Calculated properties

silver niobium oxide AgNbO3 in Pmc2_1, orthorhombic | r2SCAN | volume: 12.3 Å3/atom [observed: AgNbO3 (Pbcm): volume = 12.15 Å³/atom (292 K, diffraction)]
Tl4PbBi3 in P4/mmm | r2SCAN | mass density: 10.91 g/cm3 | E_hull (compound itself excluded from the hull): 51 meV atom⁻¹ | cohesive energy: 2.23 eV per atom | DOS at E_F: 0.46 per eV per atom
LaSb3Te7Se2 in C2221, gap: HSE06, wavelength: 589, thickness: 50 | r2SCAN with independent particles and HSE06's gap | polarization anisotropy of the absorption onset: 0.03 eV | abs. coeff. (589 nm): 49.38 per μm | photovoltaic efficiency limit for an absorber thickness of 50 nm: 27.4 % | independent-particle electronic dielectric constant: 18.66
erbium tungsten boride ErWB4 in P6/mmm, hexagonal, (0001) face | r2SCAN | E_vac − E_F: 3.54 eV
potassium lithium vanadium oxide K2LiVO4 in C2/m, monoclinic | r2SCAN | volume: 15.0 Å3/atom [observed: volume = 15.24 Å³/atom (diffraction)]
Li3Sr3La5O12 in Pm | HSE06 | mass density: 5.93 g/cm3 | E_hull (compound itself excluded from the hull): 35 meV atom⁻¹
Zr5Al4 intermetallic in P6_3/mcm, hexagonal | r2SCAN | magnetic moment per atom: 0.00 μ_B/atom
CuAl4O8H3 in R-3m | r2SCAN | magnetic moment per atom: 0.00 μ_B/atom
Zr3RhIr2In3 intermetallic in P-62m, hexagonal, (11-21) face | r2SCAN | surface formation energy: 1.53 J/m2
La3SiN4F in Pnma | r2SCANh (remark: without LO-TO splitting) | maximum zone-center phonon frequency (no LO-TO splitting): 867 1/cm
Be2TeSe in I-42d, tetragonal | an optimally tuned hybrid (PBE-based) | optimally tuned short-range exact-exchange fraction: 36.0 % | spread Ω of the Wannier function used in the optimal tuning: 2.91 Å²
Sc2Si2Se in P-6m2, hexagonal, spin-orbit: if heavy | phonons alone in r2SCAN, at 300 K | phonon-limited electrical resistivity at room temperature (r2SCAN, including any spin-orbit correction): 19.97 μΩ-cm | conduction-electron mean free path at room temperature calculated with r2SCAN plus any correction for spin-orbit interaction: 11.2 nm
CaB2O4 in P63, no spin | r2SCAN | enthalpy of formation: -2.90 eV per atom [observed: CaB2O4 (orthorhombic): formation enthalpy = -2077 kJ/mol (298 K)]
Hf2Ti2N5 in Cmcm | r2SCAN | magnetic moment per atom: 0.00 μ_B/atom
potassium barium bismuth oxide K3BaBi4O12 in Im-3m, cubic | r2SCAN+rVV10 | ρλ product: 55.9 10⁻¹⁶ Ω m² | ρ_0λ along the optimal transport axis: 55.9 10⁻¹⁶ Ω m² | product of bulk resistivity and mean free path along the least favourable axis: 55.9 10⁻¹⁶ Ω m² | current spin polarisation (positive for majority spin): 0.00 %
calcium bismuth oxide CaBi2O4 in P-1, triclinic | r2SCAN | magnetic moment per atom: 0.00 μ_B/atom